PET-OMAD-S (machine-learned potential) predicts that In2GaBi3 in Cm (remark: without LO-TO splitting) has an ω_max(Γ) of 116 cm⁻¹. r2SCAN gives Li2CdSnS4 in I-42m (-3% isotropic strain within the (001) plane) a mean atomic volume of 22.2 Å³ per atom. Measurements on unstrained Li2CdSnS4 (Pmn21) find a volume of 22.48 Å³/atom (296 K, diffraction). mBEEF gives γ-Ge3N4 a formation energy per atom of -0.03 eV per atom. In the lab, Ge3N4 (phase not stated) shows a formation enthalpy of -65.3 kJ/mol (298 K). PBEsol predicts that Ba3ZrSn2O9 in P-3m1 has a static εr of 26.0. r2SCAN predicts that Cs2MgICl3 in Immm has a theoretical band gap Eg of 4.52 eV. HSE06 gives TaNi6Sn in P4/mmm (+2% isotropic strain within the (110) plane) a mean atomic volume of 12.6 Å³ per atom. r2SCAN gives CsKIn2O2 in Cm (remark: without LO-TO splitting) an ω_max(Γ) of 399 cm⁻¹. PET-OMat-S+D3(BJ) (machine-learned potential) predicts that Al5As4Sb in I-4m2 (uniaxially strained by -1% along [001]) has a mean atomic volume of 23.9 Å³ per atom.